Calculated properties

In experiments on FeSi (Pm-3m), a = 2.77 Å (film, X-ray diffraction). In experiments on FeSi (cubic, P213), the density is 6.21 g/cm³. With r²SCAN, we obtain for B2 iron monosilicide an a of 2.726 angstrom, a D_calc of 6.877 g/cm3, an average nearest-neighbor distance of 2.361 angstrom, a minimum first-shell coordination distance d_min of Si of 2.361 angstrom and a maximum distance from Si to its first-shell neighbors of 2.361 angstrom. Calculations on LaYNi₂Ge₄ (Amm2) ((001) plane strained biaxially by +1.5%) with r²SCAN yield an a of 4.237 angstrom, a b of 4.281 angstrom, a c-axis length of 16.52 angstrom, a D_calc of 7.046 g/cm3, an average nearest-neighbor distance of 2.545 angstrom and a minimum first-shell coordination distance d_min of La of 3.196 angstrom. With r²SCAN, we obtain for Sn6Ge7Pb3 (Pm) (at 1 GPa) an a of 7.593 angstrom, a b of 4.366 angstrom, a c-axis length of 14.54 angstrom, a D_calc of 6.346 g/cm3, an average nearest-neighbor distance of 2.628 angstrom and a minimum first-shell coordination distance d_min of Sn of 2.601 angstrom. With r²SCAN, we obtain for NiAg2 (C2/m) (at 16 GPa) an a of 9.173 angstrom, a b of 2.734 angstrom, a c-axis length of 7.038 angstrom, a D_calc of 11.19 g/cm3, an average nearest-neighbor distance of 2.491 angstrom and an average distance from the Ag site to its first coordination shell of 2.738 angstrom. Calculations on Ag₃Au₃In₂ (C2) ((001) plane strained biaxially by +1%) with r²SCAN yield an a of 6.053 angstrom, a b of 16.57 angstrom, a c-axis length of 5.895 angstrom, a D_calc of 12.85 g/cm3, an average nearest-neighbor distance of 2.922 angstrom and a minimum first-shell coordination distance d_min of In of 2.917 angstrom. In experiments on unstrained LaOs4As12 (Im-3), a = 8.542 Å (single crystal, 295 K, single-crystal X-ray diffraction). With r²SCAN, we obtain for skutterudite LaOs₄As₁₂ (under uniaxial strain of -0.8% in the [111] direction) an a of 8.568 angstrom, a D_calc of 9.500 g/cm3, an average nearest-neighbor distance of 2.503 angstrom, a minimum first-shell coordination distance d_min of Os of 2.455 angstrom, a maximum distance from Os to its first-shell neighbors of 2.461 angstrom and a mean ε_trans of 0.212 %. Calculations on HfTiMo₂O₁₀ (P-1) (under uniaxial strain of +0.8% in the [001] direction) with r²SCAN yield an a of 5.599 angstrom, a b of 5.764 angstrom, a c-axis length of 7.591 angstrom, a D_calc of 4.472 g/cm3, an average nearest-neighbor distance of 1.798 angstrom and a minimum first-shell coordination distance d_min of Hf of 2.015 angstrom. With r²SCAN, we obtain for Hf₂Ni₃CuAl₂ (P3m1) an a of 4.081 angstrom, a c-axis length of 7.957 angstrom, a D_calc of 9.413 g/cm3, an average nearest-neighbor distance of 2.489 angstrom, a minimum first-shell coordination distance d_min of Al of 2.413 angstrom and a maximum distance from Al to its first-shell neighbors of 2.486 angstrom. With GGA-PBEsol, we obtain for Fe₂Co₂Cu₅Au₃ (Cm) an a of 7.050 angstrom, a b of 7.758 angstrom, a c-axis length of 5.874 angstrom, a D_calc of 12.33 g/cm3, an average nearest-neighbor distance of 2.475 angstrom and an angle between the a and c axes of the conventional cell of 107.4 degrees. Calculations on W₂Au₁₀Zn₃Pd (Amm2) ((001) plane strained biaxially by -1.5%) with r²SCAN yield an a of 5.841 angstrom, a b of 7.531 angstrom, a c-axis length of 11.91 angstrom, a D_calc of 16.74 g/cm3, an average nearest-neighbor distance of 2.758 angstrom and a minimum first-shell coordination distance d_min of Au of 2.733 angstrom. When C8H6N2S6 (P21/c) is measured, a = 4.046, b = 9.986, c = 14.858 Å (single crystal, 150 K, single-crystal X-ray diffraction, on the paper's own axes). With HSE06+D3, we obtain for C₈H₆N₂S₆ (P2₁/c) (under 0.5 GPa pressure) an a of 4.117 angstrom, a b of 9.901 angstrom, a c-axis length of 14.66 angstrom, a D_calc of 1.800 g/cm3, an average nearest-neighbor distance of 1.347 angstrom and a minimum first-shell coordination distance d_min of C of 1.086 angstrom. Calculations on CaCrRh₂ (P4/mmm) (under 3 GPa pressure) with GGA-PBEsol yield an a of 2.936 angstrom, a c-axis length of 7.189 angstrom, a D_calc of 7.980 g/cm3, an average nearest-neighbor distance of 2.631 angstrom, a minimum first-shell coordination distance d_min of Cr of 2.529 angstrom and a maximum distance from Cr to its first-shell neighbors of 2.529 angstrom. Experiment gives unstrained ZnS (wurtzite, P63mc) a density of 4.0859 g/cm³ (298 K, X-ray diffraction). With r²SCAN, we obtain for ZnS (P63mc) (+2.4% uniaxial strain along [11-20]) an a of 3.803 angstrom, a c-axis length of 43.38 angstrom, a D_calc of 4.100 g/cm3, an average nearest-neighbor distance of 2.334 angstrom, a minimum first-shell coordination distance d_min of S of 2.331 angstrom and a maximum distance from S to its first-shell neighbors of 2.349 angstrom. Measurements on unstrained BaFe2Se4 (I4/m) find a = 8.015, c = 5.494 Å (295 K, powder X-ray diffraction). With GGA-PBEsol, we obtain for BaFe2Se4 (I4/m) (+1.5% biaxial strain in the (001) plane) (remark: not the ground state) an a of 7.880 angstrom, a c-axis length of 5.149 angstrom, a D_calc of 5.868 g/cm3, an average nearest-neighbor distance of 2.416 angstrom, a minimum first-shell coordination distance d_min of Se of 2.251 angstrom and a maximum distance from Se to its first-shell neighbors of 2.251 angstrom. Calculations on GeSiCSn (Pmm2) with r²SCAN yield an a of 3.665 angstrom, a b of 3.761 angstrom, a c-axis length of 10.68 angstrom, a D_calc of 5.221 g/cm3 and an average nearest-neighbor distance of 2.225 angstrom. Calculations on Hf₄GaO₈ (F-43m) with r²SCAN yield an a of 9.204 angstrom, a D_calc of 7.766 g/cm3, an average nearest-neighbor distance of 2.137 angstrom, a minimum first-shell coordination distance d_min of O of 2.111 angstrom and a maximum distance from O to its first-shell neighbors of 2.339 angstrom. Experiment gives Ta2AlC (P63/mmc) a = 3.07, c = 13.8 Å (MAX phase) and a density of 11.46 g/cm³. Calculations on Ta₂AlC MAX phase (P6₃/mmc) with r²SCAN yield an a of 3.075 angstrom, a c-axis length of 13.93 angstrom, a D_calc of 11.67 g/cm3 and an average nearest-neighbor distance of 2.344 angstrom. Calculations on MgCdSn4O6 (Pm) (-2% biaxial strain in the (001) plane) with r2SCAN+D3(BJ) yield an a of 5.552 angstrom, a b of 3.887 angstrom, a c-axis length of 9.510 angstrom, a D_calc of 5.728 g/cm3, an average nearest-neighbor distance of 2.087 angstrom and a minimum first-shell coordination distance d_min of Mg of 1.940 angstrom. Experiment gives Ta2Co (I4/mcm) a = 6.116, c = 4.969 Å (diffraction). Calculations on Ta₂Co (I4/mcm) with r²SCAN yield an a of 6.085 angstrom, a c-axis length of 4.967 angstrom, a D_calc of 15.20 g/cm3, an average nearest-neighbor distance of 2.560 angstrom, a minimum first-shell coordination distance d_min of Co of 2.484 angstrom and a maximum distance from Co to its first-shell neighbors of 2.598 angstrom. Calculations on WMoIrCu (Pmm2) (under 5 GPa pressure) with r²SCAN yield an a of 2.714 angstrom, a b of 4.351 angstrom, a c-axis length of 4.781 angstrom, a D_calc of 15.75 g/cm3, an average nearest-neighbor distance of 2.677 angstrom and a minimum first-shell coordination distance d_min of Ir of 2.663 angstrom. Calculations on CrTe2 (Pnnm) (+0.5% biaxial strain in the (001) plane) with GGA-PBEsol (remark: not the ground state) yield an a of 5.563 angstrom, a b of 6.548 angstrom, a c-axis length of 3.831 angstrom, a D_calc of 7.311 g/cm3, an average nearest-neighbor distance of 2.635 angstrom and a minimum first-shell coordination distance d_min of Cr of 2.635 angstrom. As measured, MnF3 (monoclinic, VF3 type, C2/c) has a density of 3.701 g/cm³ (powder, 291 K, X-ray diffraction). With GGA-PBEsol, we obtain for manganic fluoride (MnF₃) (C2/c) (FM configuration) an a of 9.340 angstrom, a b of 5.392 angstrom, a c-axis length of 5.402 angstrom, a D_calc of 3.347 g/cm3 and an average nearest-neighbor distance of 1.910 angstrom. As measured, Ni2Si (Pnma) has a = 4.99, b = 3.72, c = 7.06 Å (diffraction, on the paper's own axes). As measured, unstrained Ni2Si (orthorhombic, Pnma) has a density of 7.4 g/cm³ (298 K). With r²SCAN, we obtain for dinickel silicide (Ni₂Si) (Pnma) ((100) plane strained biaxially by -1.5%) an a of 5.051 angstrom, a b of 3.639 angstrom, a c-axis length of 6.900 angstrom, a D_calc of 7.618 g/cm3, an average nearest-neighbor distance of 2.274 angstrom and a minimum first-shell coordination distance d_min of Si of 2.252 angstrom. In the lab, BaP2O4H4 (Ccce) shows a = 6.239, b = 15.584, c = 6.173 Å (296 K, diffraction, on the paper's own axes). In the lab, unstrained BaP2O4H4 (phase not stated) shows a density of 2.9 g/cm³ (powder). With r2SCAN+D3(BJ), we obtain for BaP2O4H4 (Ccce) (+0.5% uniaxial strain along [001]) an a of 6.251 angstrom, a b of 14.86 angstrom, a c-axis length of 6.148 angstrom, a D_calc of 3.109 g/cm3, an average nearest-neighbor distance of 1.567 angstrom and a minimum first-shell coordination distance d_min of P of 1.403 angstrom. With r²SCAN, we obtain for Ta₃MoN₂ (P3m1) ((0001) plane strained biaxially by +1.5%) an a of 3.114 angstrom, a c-axis length of 9.465 angstrom, a D_calc of 13.93 g/cm3, an average nearest-neighbor distance of 2.159 angstrom, a minimum first-shell coordination distance d_min of Mo of 2.144 angstrom and a maximum distance from Mo to its first-shell neighbors of 2.144 angstrom. With r²SCAN, we obtain for Ga₂Al₂N₃P (R3m) ((0001) plane strained biaxially by +0.5%) an a of 3.298 angstrom, a c-axis length of 32.96 angstrom, a D_calc of 4.275 g/cm3, an average nearest-neighbor distance of 1.982 angstrom, a minimum first-shell coordination distance d_min of N of 1.891 angstrom and a maximum distance from N to its first-shell neighbors of 2.002 angstrom. Calculations on AgAu₃In₄O₈ (R-3m) with HSE yield an a of 6.629 angstrom, a c-axis length of 18.62 angstrom, a D_calc of 9.040 g/cm3 and an average nearest-neighbor distance of 2.083 angstrom. With r²SCAN, we obtain for CoNiSi₂ (Pmc2₁) ((001) plane strained biaxially by -0.5%) an a of 3.102 angstrom, a b of 5.746 angstrom, a c-axis length of 5.202 angstrom, a D_calc of 6.226 g/cm3, an average nearest-neighbor distance of 2.256 angstrom and a minimum first-shell coordination distance d_min of Si of 2.242 angstrom. In experiments on CsIO3 (R3m), a = 6.605, c = 8.087 Å (296 K, diffraction). In experiments on CsIO3 (phase not stated), the density is 4.85 g/cm³ (298 K). Calculations on caesium iodate (CsIO₃) (R3m) with r²SCAN yield an a of 6.619 angstrom, a c-axis length of 8.088 angstrom and a D_calc of 4.996 g/cm3. With r²SCAN, we obtain for Mo₄GaGeC₂ (P-6m2) (under uniaxial strain of -1.5% in the [0001] direction) an a of 3.128 angstrom, a c-axis length of 12.54 angstrom, a D_calc of 8.599 g/cm3, an average nearest-neighbor distance of 2.268 angstrom, a minimum first-shell coordination distance d_min of Ge of 2.670 angstrom and a maximum distance from Ge to its first-shell neighbors of 2.670 angstrom. With HSE, we obtain for Cd3HgTe4 (Fmm2) (-0.75% uniaxial strain along [110]) an a of 9.279 angstrom, a b of 9.205 angstrom, a c-axis length of 13.21 angstrom, a D_calc of 6.173 g/cm3, an average nearest-neighbor distance of 2.838 angstrom and a minimum first-shell coordination distance d_min of Cd of 2.837 angstrom. Calculations on Ba₂InP₂ (Cmc2₁) with r²SCAN yield an a of 4.332 angstrom, a b of 16.54 angstrom, a c-axis length of 9.051 angstrom, a D_calc of 4.624 g/cm3, an average nearest-neighbor distance of 2.864 angstrom and a minimum first-shell coordination distance d_min of P of 2.580 angstrom.